Simulation summary

Ba2GdInSe5 (Cmc21, orthorhombic) by BEEF-vdW -> Gd spin moment 6.89 μ_B
CdI2-type GeI2 (P-3m1) by BEEF-vdW -> a-axis length 4.355 Å, c-axis lattice parameter 7.399 Å; vs expt.: a = 4.251, c = 6.828 Å (X-ray powder diffraction)
RbOs2O6 (Fd-3m, cubic) by PBE0 -> a-axis length 10.098 Å; vs expt.: a = 10.108 Å (2 K, diffraction)
AlB2-type TiB2 (P6/mmm) by HSEsol -> bulk modulus 283 GPa; vs expt.: bulk modulus = 244 GPa